C9H3F5O2 (P-1): calculated and measured properties

### Volume
| source | value | notes |
|---|---|---|
| r²SCAN+rVV10 | 10.3 Å³/atom | calculated |
| experiment | 10.88 Å³/atom | 100 K, diffraction |